Measurements on CuO (tenorite, C2/c) find a work function of 5.3 eV. A (101) slab of CuO [P4<sub>2</sub>/mmc, #131] (5.1 Å film) was studied in GGA-PBE, where its work function Φ equals 5.64 eV.

A (100) slab of Mo<sub>2</sub>W<sub>3</sub> [C2/m, #12] (12.8 Å film) was studied in DFT-LDA, where its work function Φ equals 4.63 eV.

The (11-20) surface of α-Ta2C [P-3m1] (4.6 Å film) was studied in GGA-PBEsol, where its work function Φ equals 3.71 eV.

A (110) slab of SnCuAs<sub>2</sub> [I-42d, #122] (4.1 Å film) was studied in RPBE, where its work function Φ equals 4.86 eV.

The (110) surface of FeAl [Pm-3m] (4.0 Å film) was studied in GGA-PBEsol, where its work function Φ equals 4.48 eV.

A film, in (11-20) orientation, of MoN (about 9 Å thick) was studied in HSE (remark: doubtful: this k-mesh is coarse for a metal), where its work function Φ equals 4.36 eV.

A (010) slab of ZrP<sub>2</sub> [Pnma, #62] (7.0 Å film) was studied in GGA-PBEsol, where its work function Φ equals 4.48 eV.

A (110) slab of Ag<sub>2</sub>Sr [Imma, #74] (8.0 Å film) was studied in GGA-PBE, where its work function Φ equals 2.63 eV.

A (10-11) slab of Sn<sub>4</sub>As<sub>3</sub> [R-3m, #166] (3.5 Å film) was studied in r²SCAN, where its work function Φ equals 4.52 eV.

A (11-20) slab of TiHfN<sub>2</sub> [P-6m2, #187] (7.6 Å film) was studied in GGA-PBEsol, where its work function Φ equals 3.33 eV.

Within DFT-LDA, a (001) slab of Cu<sub>2</sub>As [P4/nmm, #129] (17.8 Å film) is found to have a work function Φ of 5.05 eV.

In the lab, VO2 (P21/c) shows a work function of 4.81 eV. Within GGA-PBEsol, a (100) slab of tetragonal rutile VO<sub>2</sub> (4.5 Å film) is found to have a work function Φ of 5.44 eV.

The (100) surface of FeTeSe [Pmn21] (7.4 Å film) was studied in GGA-PBE (remark: doubtful: the k-mesh, or the interpolation on it, may be too coarse), where its work function Φ equals 4.80 eV.

Within RPBE+D3, a (100) slab of AlNaSi [P4/nmm, #129] (6.1 Å film) is found to have a work function Φ of 3.69 eV.

Within GGA-PBE, a (001) slab of orthorhombic PdGe (12.7 Å film) is found to have a work function Φ of 4.46 eV.

A (110) slab of CsCl-type AlCo (12.0 Å film) was studied in GGA-PBEsol, where its work function Φ equals 4.96 eV.

When TaS2 (P63/mmc) is measured, the work function is 5.6 eV. A sheet of 2H-TaS2 [P63/mmc] (4 layers) was studied in PBE+D3(BJ), where its work function Φ equals 5.95 eV.

A Zn-on-Bi substitution in a sheet of BiOBr (1 in 8) was studied in GGA-PBE, where its work function Φ equals 7.48 eV.

Within GGA-PBE, a (11-20) slab of SnInPd [P3m1, #156] (5.1 Å film) is found to have a work function Φ of 4.19 eV.

Within GGA-PBEsol, the (11-20) surface of AgAl [R-3m] (7.3 Å film) is found to have a work function Φ of 4.45 eV.

Within vdW-DF-cx, a (11-20) slab of GaBNSb [P3m1, #156] (5.2 Å film) is found to have a work function Φ of 4.54 eV.

When ZnO (P63mc) is measured, the work function is 4.65 eV. Within BLYP+D3, the (110) surface of rock-salt ZnO [Fm-3m] (10.7 Å film) is found to have a work function Φ of 4.69 eV.

Within GGA-PBEsol, the (110) surface of Ti2MoAl [Fm-3m] (4.4 Å film) is found to have a work function Φ of 4.26 eV.

A (100) slab of Mn<sub>2</sub>ThGe<sub>2</sub> [I4/mmm, #139] (8.0 Å film) was studied in GGA-PBEsol, where its work function Φ equals 4.13 eV.

When the (001) surface of Ni (Fm-3m) is measured, the work function is 5.22 eV ((001) face). A (001) slab of fcc Ni (3.5 Å film) was studied in GGA-PBE, where its work function Φ equals 4.98 eV.

A (100) slab of TiSi [Cmmm, #65] (5.4 Å film) was studied in r²SCAN+rVV10, where its work function Φ equals 4.01 eV.

Within GGA-PBEsol, a film, in (110) orientation, of NiFeBeSi (about 8 Å thick, with Mg for the outermost Be) is found to have a work function Φ of 3.71 eV.

A (10-10) slab of GaYMg [P-62m, #189] (12.3 Å film) was studied in DFT-LDA, where its work function Φ equals 3.41 eV.

Within GGA-PBE, an isolated sheet of MoWTe<sub>4</sub> [Pmn2<sub>1</sub>, #31] (1 layer) is found to have a work function Φ of 4.32 eV.

Within DFT-LDA, a (100) slab of SnMg [Pmmn, #59] (8.9 Å film) is found to have a work function Φ of 4.08 eV.

Within DFT-LDA, a sheet of 1T-PtSe2 [P-3m1] (3 layers) is found to have a work function Φ of 4.96 eV.

Experiment gives Ti (P63/mmc) a work function of 4.33 eV (approximate). A (001) slab of face-centered cubic Ti (12.2 Å film) was studied in GGA-PBE, where its work function Φ equals 4.07 eV.